Computed values

compound	space group	functional	volume per atom [Å³/atom]	measured
rhombohedral ordered Mg2Ge0.5Si0.5	R-3m, #166	r2SCAN meta-GGA	21.4	-
orthorhombic SiSe	Cmcm, #63	r²SCAN+D4	24.7	-
tetragonal YBi(AsO4)2	I-4m2, #119	r2SCAN meta-GGA	13.7	-
Sr2FePdO6	R-3	r2SCAN meta-GGA	11.8	-
InSe	R3m	HSE06+D3	28.1	-
hexagonal Sm3CuGeS7	P6_3, #173	r²SCANh	21.2	-
L12-ordered Fe3Pt	-	r2SCAN meta-GGA	13.1	volume 12.97 Å³/atom (diffraction)
HoPtAs	P63/mmc	r2SCAN meta-GGA	19.8	-
monoclinic Cu2CdSnSeS3	Cm, #8	HSE06 hybrid DFT	22.3	-
MgZnS2	P-4m2	B3LYP	22.0	-
monoclinic Mg7Pd2Ga2	C2/m, #12	r2SCAN meta-GGA	18.1	-
orthorhombic ordered Mg0.5Hg0.5Se	Pmn2_1, #31	r²SCAN+rVV10	27.4	-
orthorhombic ordered Sc0.25Al0.75N	Amm2, #38	r2SCAN meta-GGA	11.4	-
rhombohedral La3YTi4O14	R-3m, #166	r2SCAN meta-GGA	12.6	-
Y3Pd	Pnma	r2SCAN meta-GGA	28.3	-
TlCuZrTe3	Cmcm	HSE06 hybrid DFT	28.8	-
KInTe2	I4/mcm	r2SCAN meta-GGA	35.2	volume 33.78 Å³/atom (296 K, diffraction)
Sc2InS4	Fd-3m	r2SCAN meta-GGA	22.6	-
triclinic ordered Ba2GeTe2.5Se1.5	P1, #1	r²SCAN+rVV10	34.8	-
rhombohedral Bi2GeTe4	R3m, #160	r²SCAN+rVV10	32.6	Bi2GeTe4 (R-3m): volume 29.61 Å³/atom (diffraction)
triclinic NaPTeO5	P-1, #2	r2SCAN meta-GGA	13.3	-
triclinic BaSm5Al3Si9ON20	P1, #1	HSE06 hybrid DFT	12.3	-
Be4Te3S	P-4m2	r²SCAN+rVV10	20.2	-
B2 MgTl	Pm-3m	r2SCAN meta-GGA	23.9	volume 23.88 Å³/atom (diffraction)